When WSSe (alloy, P63/mmc) is measured, the optical gap is 1.77 eV (1 layer, micro-photoluminescence peak). According to DFT (r2SCAN), WSSe (space group P-6m2) (-1% biaxial strain in the (0001) plane) has a calculated Eg^dir of 1.259 eV.
At the DFT (r2SCAN) level, YAl5N6 (space group P-3m1) shows a calculated Eg^dir of 1.592 eV.
According to HSE06@PBE, CdSn2ZnO4 (space group Imm2) (at a pressure of 3 GPa) has a calculated Eg^dir of 1.386 eV.
At the hybrid DFT (HSE06) level, Hf3SiO8 (space group P2/m) (at a pressure of 3 GPa) shows a calculated Eg^dir of 4.644 eV.
At the rSCAN level, Ti2Pt2GeSi (space group R3m) ((0001) plane strained biaxially by +1.6%) shows a calculated Eg^dir of 1.364 eV.
As measured, unstrained SnO2 (P42/mnm) has a band gap of 3.47 eV (298 K). At the DFT (LDA) level, rutile SnO2 (shear strain of +1.2% between the [001] and [100] directions) shows a calculated Eg^dir of 1.144 eV.
According to PBE0@PBE, AlInO3 (space group R-3c) (+2% biaxial strain in the (0001) plane) has a calculated Eg^dir of 3.803 eV.
Experiment gives GaSe (R3m) a band gap of 2.0 eV. According to PBE0@PBE, gamma-GaSe (space group R3m) (remark: doubtful: the step to a band edge, which was taken from another method's bands, may not hold here) has a calculated Eg^dir of 1.947 eV.
According to HSE06@PBE, AlB3As4 (space group Amm2) has a calculated Eg^dir of 1.165 eV.
At the TPSS level, WMoO6 (space group P4/n) (+1.5% biaxial strain in the (001) plane, other dimensions held) shows a calculated Eg^dir of 0.198 eV.
In the lab, SrHfO3 (Pnma) shows a band gap of 6.1 eV (film, spectroscopic ellipsometry). At the HSEsol level, tetragonal SrHfO3 ((001) plane strained biaxially by -0.75%) shows a calculated Eg^dir of 5.706 eV.
Experimentally, unstrained CrO3 (Ama2) has an optical gap of 2.0 eV. At the GW (G₀W₀@PBE) level, CrO3 (space group Ama2) (+1.5% uniaxial strain along [001]) (remark: doubtful: the step to a band edge, which was taken from another method's bands, may not hold here) shows a calculated Eg^dir of 4.070 eV.
Experimentally, CdGa2S4 (I-4) has a smallest direct gap of 3.25 eV (thiogallate, 300 K, forbidden transition, optical). At the HSE06@PBE level, defect chalcopyrite CdGa2S4 (space group I-4) shows a calculated Eg^dir of 3.269 eV.
At the HSE06@PBE level, AlBNP (space group P-6m2) ((0001) plane strained biaxially by -1.6%) shows a calculated Eg^dir of 1.421 eV.
According to HSE06@PBE, YAlN2 (space group C2/m) has a calculated Eg^dir of 3.093 eV.
At the HSE06@PBE level, a two-dimensional (2D) nanosheet of BiP (remark: doubtful: the step to a band edge, which was taken from another method's bands, may not hold here) shows a calculated Eg^dir of 0.287 eV.